| formula | space group | system | functional | remark | result | experimental value |
|---|---|---|---|---|---|---|
| Al3Be6MgCa2P9 | #173 | - | HSE06 | - | theoretical band gap Eg 1.53 eV | - |
| Sb2Si3S6 | I-43m | - | DD-RSH-CAM with spin-orbit coupling | - | theoretical DD-RSH-CAM minimum direct gap minus fundamental gap 0.19 eV | - |
| RhFeCa3O6 | #167 | - | r2SCAN+U | - | average volume per atom 11.8 Å^3/atom | volume 11.94 Å³/atom (diffraction) |
| RuGd3O7 | #36 | - | r2SCAN | the magnetic order is undecided | maximum magnetic moment on an individual atom 6.87 μB; net magnetization 0.56 T; energy of the lowest non-ferromagnetic order relative to the ferromagnetic state -12 meV per magnetic atom | - |
| Sn3TiSb5 | #47 | - | r2SCAN | - | net magnetic moment μ 0.00 μB per atom | - |
| FeWSi | #62 | - | r2SCAN | - | bulk modulus B 229 GPa | - |
| full-Heusler TiCo2Ge | - | - | r2SCAN | - | theoretical band gap Eg 0.00 eV | - |
| Ti2O3 | C2/c | - | r2SCAN+U | - | bulk modulus B 194 GPa | Ti2O3 (R-3c): bulk modulus 207.6 GPa (adiabatic) |
| PtNi2CuO5 | #65 | - | r2SCAN+U | - | ρ 8.00 g cm⁻³; energy above the convex hull of competing phases 33 meV/atom; DOS at the Fermi level 0.22 per eV per atom | - |
| BeH5B | #20 | - | r2SCAN | the crystal is unstable | decomposition energy per H2 released -0.14 eV per molecule | - |
| Pr7Pt3 | P63mc | - | r2SCAN | - | average volume per atom 29.7 Å^3/atom | - |
| TaSnGaS5 | #147 | - | r2SCAN+rVV10 | - | average volume per atom 21.6 Å^3/atom | - |
| Co2GeS4 | Pmn21 | - | HSE06 | - | theoretical band gap Eg 2.84 eV | - |
| Pd8NiSr3(10-11) slab | #160 | - | r2SCAN | - | surface energy γ 1.17 J/m² | - |
| Al4Mg2Se7S | #160 | - | r2SCAN | - | ρ 3.62 g cm⁻³; energy above the convex hull of competing phases 23 meV/atom; E_coh 3.92 eV/atom | - |
| platinum manganese | #123 | - | r2SCAN | - | shear modulus 95 GPa; elastic modulus (E) 243 GPa | - |
| Hf2Nb2Mn6GaAl | P-3m1 | (01-12) surface | r2SCAN | - | vacuum work function 3.81 eV | - |
| TiFeO3F | #9 | - | r2SCAN+U | - | average volume per atom 10.8 Å^3/atom | - |
| Cr7Ge | #123 | - | r2SCAN | - | average volume per atom 13.1 Å^3/atom | - |
| IrMgPb2O6 | #12 | - | r2SCAN | - | ρ 9.68 g cm⁻³; E_coh 4.59 eV/atom | - |
| Fe3Mn | #221 | - | r2SCAN | - | net magnetic moment μ 0.72 μB per atom | - |
| AsTeO4Br | #11 | - | r2SCAN+rVV10 | - | theoretical band gap Eg 3.46 eV | - |
| Sc2MgO4 | #2 | - | r2SCAN+U | - | E_form -3.61 eV/atom | - |
| LiRbSe | #129 | - | r2SCAN | - | theoretical band gap Eg 2.95 eV | - |
| Ta2VO6 | P42/mnm | - | DFT (HSE06) | - | HSE06 generalized Kohn–Sham gap underlying the G₀W₀ calculation 1.55 eV | - |
| ThMnO3 | #62 | - | r2SCAN+U | - | bulk modulus B 146 GPa | - |
| CuSi2N3 | Cmc21 | - | r2SCAN | - | shear modulus 103 GPa; elastic modulus (E) 248 GPa | - |
| Zn3CuMg | #8 | - | r2SCAN | - | theoretical band gap Eg 0.00 eV | - |
| Sr4ON2 | P-1 | - | r2SCAN | - | net magnetic moment μ 0.00 μB per atom | - |
| CoLa2Sb3 | #62 | - | r2SCAN+rVV10 | - | average volume per atom 28.7 Å^3/atom | - |
| AuMgYO3 | #12 | - | r2SCAN | - | E_form -2.50 eV/atom | - |
| Bi2MnCa | #129 | - | r2SCAN | - | average volume per atom 28.3 Å^3/atom | volume 28.05 Å³/atom (diffraction) |